DFT results

Compound & Symmetry & Case & Theory & Remark & Volume [Å³/atom] & expt. \\
\hline
Ge7Si6C & R3m & - & r2SCAN & - & 20.0 & - \\
rhombohedral Pd$_3$Sb$_2$Sn$_3$ & R$\bar{3}$m, No. 166 & - & PET-OMAD-S (machine-learned potential) & - & 21.1 & - \\
orthorhombic POCl$_3$ & Pmn2$_1$, No. 31 & at 4.5 GPa & MACE-MPA-0+D3(BJ) (machine-learned potential) & - & 22.0 & - \\
monoclinic HfMoSn$_2$Se$_8$ & C2/m, No. 12 & -2.25% biaxial strain in the (010) plane & rev-vdW-DF2 & - & 23.9 & - \\
trigonal Co$_2$Pt$_7$ & P$\bar{3}$1m, No. 162 & - & AM05 & - & 14.1 & - \\
MgLa2SiO6 & R-3 & - & r2SCAN & - & 11.0 & - \\
hexagonal VPtAl & P6$_3$/mmc, No. 194 & spins ferromagnetic & PBEsol & - & 14.1 & - \\
orthorhombic UGa & Cmmm, No. 65 & started as Cmcm & r2SCAN & doubtful & 20.0 & UGa (Cmcm): volume = 21.03 Å³/atom (diffraction) \\
monoclinic MnRh$_2$Ni$_6$ & C2/m, No. 12 & - & r2SCAN & doubtful & 11.7 & - \\
monoclinic ordered AgAlS$_{1.5}$Te$_{0.5}$ & C2, No. 5 & +0.8% uniaxial strain along [001] & HSE06 & - & 23.5 & - \\
MgTaAg6 & P4/mmm & - & r2SCAN & - & 17.5 & - \\
hexagonal YCo$_5$ & P6/mmm, No. 191 & -2% uniaxial strain along [11-20] & SevenNet-0 (machine-learned potential) & - & 13.8 & unstrained YCo5 (P6/mmm): volume = 14.02 Å³/atom (diffraction) \\
monoclinic RhPd$_2$Pt$_2$ & C2/m, No. 12 & - & r2SCAN & - & 14.8 & - \\
monoclinic ordered TiW$_{0.5}$Mo$_{0.5}$Se$_4$ & Cm, No. 8 & - & rVV10 & - & 22.0 & - \\
C6H2B2Cl2O4 & P-1 & - & r2SCAN+D3(BJ)-ATM & - & 12.9 & volume = 13.04 Å³/atom (100 K, diffraction) \\
wurtz-stannite Cu$_2$ZnGeSe$_4$ & - & - & PET-OMAD-S (machine-learned potential) & - & 21.4 & Cu2ZnGeSe4 (I-42m): volume = 21.73 Å³/atom (diffraction) \\